Simulation summary

compound; space group; measured; functional; formation energy from the elements [eV atom⁻¹]
marcasite-type osmium diphosphide; Pnnm; formation enthalpy -33 kcal/mol, or -0.477 eV/atom (298 K); HSE; -0.70
C15 Bi2Cs; -; -; PBE+D3; -0.33
luberoite (Pt5Se4); -; formation enthalpy -0.27831 eV/atom; optB86b-vdW; -0.29
skutterudite LaP12Ru4; -; -; LDA; -0.80
titanite-type CaSi2O5; C2/c; CaSi2O5 (P-1): formation enthalpy -2483 kJ/mol (by high-temperature oxide melt calorimetry); optB86b-vdW; -3.04
CsHoTe3Zn; Cmcm; -; AM05; -1.06
antiferroelectric potassium cyanide; -; KCN (Fm-3m): formation enthalpy -113 kJ/mol, or -0.3904 eV/atom (298 K); rev-vdW-DF2; -0.34
Ge2Na2S6Zn; Cc; -; r²SCAN; -0.85
Na2O (disodium oxide); Fm-3m; formation enthalpy -414.22 kJ/mol (298.15 K); HSE; -1.20
orthorhombic zinc monoarsenide; -; -; r²SCAN; -0.20
VOCl; Pmmn; formation enthalpy -138.4 kcal/mol, or -2.001 eV/atom (298 K); HSE; -2.34
Ga4Mn; Im-3m; -; r²SCAN; -0.14
NaP2S6Sm; P21/c; -; r²SCAN+D4; -1.11
CaAl2Si2O7(OH)2·H2O; Cmcm; formation enthalpy -4859 kJ/mol for CaAl2Si2O7(OH)2(H2O) (lawsonite, 298 K); B3LYP; -2.55
InBr3 (indium(III) bromide); C2/m; formation enthalpy -428.8 kJ/mol (at 298 K); LAK; -1.03
covellite copper monosulfide; -; formation enthalpy -54 kJ/mol (298 K); optB86b-vdW; -0.23